Simulation summary

- GaRuO4 [#14]: DFT-HSE06 calculated electronic band gap 1.7 eV
- Y7In3N2 [#65]: DFT-r2SCAN calculated electronic band gap 0.0 eV
- KNaLiAs [#160]: DFT-PBEsol calculated electronic band gap 0.2 eV
- RbBa4Zr4N8F [#129]: DFT-HSE06 calculated electronic band gap 2.1 eV
- Mg3BeS4 [#215]: HSEsol calculated electronic band gap 4.5 eV
- BaLa2ZnO5 [#140]: DD-RSH-CAM with spin-orbit coupling calculated electronic band gap 5.7 eV [observed: optical gap 4.7 eV (roughly, from a Tauc plot for an indirect gap, at an unstated temperature, by diffuse reflectance, on a powder)]
- Cs3KHf2O6 [Pmc21]: DD-r2SCANH with spin-orbit coupling calculated electronic band gap 6.8 eV
- K2HfReO6 [#166]: r2SCAN+rVV10 calculated electronic band gap 0.0 eV